Calculated properties

[GW (G0W0@HSE06)] SrAuF5 (P-1): computed band-gap energy = 7.26 eV
[HSEsol] K1 Nb1 S3 (Amm2): computed band-gap energy = 0.41 eV
[HSE06 hybrid DFT] Pd1 Pt3 Y2 Zn2 (P3m1): computed band-gap energy = 0.00 eV
[r²SCAN+SOC] Rh5 Ti3 (P4/mmm): computed band-gap energy = 0.00 eV
[HSE06 hybrid DFT] Au2 Ge1 S4 Zn1 (I-42m): computed band-gap energy = 0.75 eV
[r2SCAN meta-GGA] Ga2 Nb1 O8 Ta1 (Cmmm): computed band-gap energy = 2.23 eV
[HSE06 hybrid DFT] Cu2 Li1 S3 Se1 V1 (Cm): computed band-gap energy = 1.87 eV
[HSE06 hybrid DFT] MgCd3S2Se2 (R3m), +2% biaxial strain in the (0001) plane: computed band-gap energy = 1.06 eV
[DFT (PBEsol)] delafossite PdCoO2 (R-3m), shear strain of +3.6% between the [11-20] and [0001] directions: computed band-gap energy = 0.00 eV [expt.: unstrained PdCoO2 (delafossite, R-3m): band gap = 0 eV (metallic, no gap)]
[AK13] Ir1 Si1 Ta1 (F-43m), (001) biaxial strain, ε = -0.75%: computed band-gap energy = 0.88 eV
[DFT (PBEsol)] Pb1 Ta1 Ti2 (P4/mmm): computed band-gap energy = 0.00 eV
[DFT-LDA] O8 Pb1 Si1 Sn2 (C2/m): computed band-gap energy = 0.48 eV
[r2SCAN meta-GGA] Ge1 Si7 Ta1 W3 (P4mm): computed band-gap energy = 0.00 eV
[HISS] Ti6Ga2C (P4/mmm): computed band-gap energy = 0.00 eV
[HSE06 hybrid DFT] Cd5 O1 Te4 (I-4m2): computed band-gap energy = 1.21 eV
[OFR2] Al4 Cu3 Ru1 (P4/mmm): computed band-gap energy = 0.00 eV
[HSEsol+SOC] Ag2 Ni1 W1 (Pmmm): computed band-gap energy = 0.00 eV
[PBEsol+DMFT] P1 S2 Ti2 (C2/m): computed band-gap energy = 0.00 eV
[HSE06 hybrid DFT] O8 Sc1 V2 Y1 (I-4), (001) biaxial strain, ε = -1.5%: computed band-gap energy = 4.09 eV
[DFT (PBEsol)] Al3 Ga2 In1 Sb6 (Pmm2): computed band-gap energy = 0.41 eV
[HSE06 hybrid DFT] GeSi5C2 (P3m1): computed band-gap energy = 0.00 eV
[WC] Cs1 In1 O8 W2 (P-3m1), under biaxial strain of -3% in the (10-10) plane, other dimensions fixed: computed band-gap energy = 4.37 eV
[HSE06 hybrid DFT] CaAl2Si2-type BaMg2As2 (P-3m1): computed band-gap energy = 1.69 eV
[sX-LDA] Pb4SSeTe2 (R3m), at 3 GPa: computed band-gap energy = 0.54 eV
[HSE06 hybrid DFT] Cd1 Mg2 Se2 Te4 Zn3 (C2): computed band-gap energy = 2.08 eV
[GW (G0W0@r²SCAN)] Ba1 Sn1 Te2 (R-3m), cell parameters taken from SrSnTe2: computed band-gap energy = 1.63 eV
[WC] In5AlN3P3 (P3m1), +1.8% shear strain between [0001] and [1-100]: computed band-gap energy = 0.00 eV
[HSE06 hybrid DFT] Pt1 Ti4 Zn1 (Cmmm), cell parameters taken from Hf4PtZn: computed band-gap energy = 0.00 eV
[HSE06 hybrid DFT] Ca1 Ga4 Pt3 (P4/mmm), cell parameters taken from SrPt3Ga4: computed band-gap energy = 0.00 eV
[r2SCAN meta-GGA] Mg1 S4 Zn3 (C2/m): computed band-gap energy = 0.76 eV [expt.: Zn0.75Mg0.25S (alloy, P63mc): band gap = 3.95 eV (film, 300 K, optical transmission)]
[HSE06 hybrid DFT] Al3 Bi2 Ga1 P2 (R3m), (0001) biaxial strain, ε = +0.75%: computed band-gap energy = 0.00 eV
[GW (G0W0@HSE06)] Cd2 P3 Sb1 Si2 (C2): computed band-gap energy = 1.55 eV